Simulation summary

When Mg6S2Se3Te in #6 is calculated with r²SCAN, the D_calc is 3.055 g/cm³, the average nearest-neighbor distance ⟨dNN⟩ is 2.517 Å, the unit-cell parameter a is 7.256 Å, the length of lattice vector b is 4.192 Å, the lattice parameter c is 10.27 Å and the angle between the a and c axes of the conventional cell is 90.21 deg. We ran GGA-PBE on Co3Si(0001) surface in #194 (7.8 Å thick film) and found that its E_vac − EF is 4.8 eV. We ran PW91 on anatase-type ZrO2(001) surface in #141 (10.8 Å thick film) and found that its EA is 2.8 eV. When ZrO2 (phase not stated) is measured, the electron affinity is 2.5 eV. When neutral Hf_Zr (site 1 of 2) in HfZr3O8 in #121 (24-atom supercell, referenced to the pure elements) is calculated with GGA-PBE (remark: doubtful: it includes the strain energy of another functional's geometry), the defect formation energy is -0.3 eV. When neutral V_W in bcc W (supercell of 32 atoms) is calculated with r²SCAN, the electronic density of states near the Fermi level (within about 0.4 eV) is 0.430 states/eV per atom. We ran mBJ on AlGaO3 in #2 and found that its calculated widest band gap in the vicinity of the Fermi level is 5.013 eV and its calculated HOMO-LUMO gap is 5.013 eV. When AlGaO3 (alloy, R-3c) is measured, the band gap is 6.45 eV (film, XPS energy-loss onset). We ran HSE on the (100) surface of In3AsSb2 in I-4m2 (9.1 Å film) and found that its IP is 5.0 eV. We ran GGA-PBE on Li3PS2Se2(100) surface in #113 (9.2 Å thick film) and found that its average nearest-neighbor distance ⟨dNN⟩ is 2.259 Å, its vertical distance between the film's topmost and bottommost nuclei is 8.742 Å and its minimum nearest-neighbour distance is 2.040 Å. We ran PET-OMat-S (machine-learned potential) on neutral V_Cl in CsRbPdCl6 in #216 (36-atom supercell, referenced to the pure elements) and found that its defect formation energy is 1.2 eV. When CaZn2Ge2(100) surface in #129 (6.3 Å thick film) is calculated with GGA-PBEsol, the surface formation energy is 0.9 J m-2. When Na3AuO in #221 is calculated with GGA-PBEsol (remark: doubtful), the total (electronic + ionic) dielectric constant is 12. We ran GGA-PBE on Pt3PdBi8(0001) surface in #148 (3.9 Å thick film) and found that its average nearest-neighbor distance ⟨dNN⟩ is 2.934 Å, its vertical distance between the film's topmost and bottommost nuclei is 1.853 Å and its minimum nearest-neighbour distance is 2.930 Å.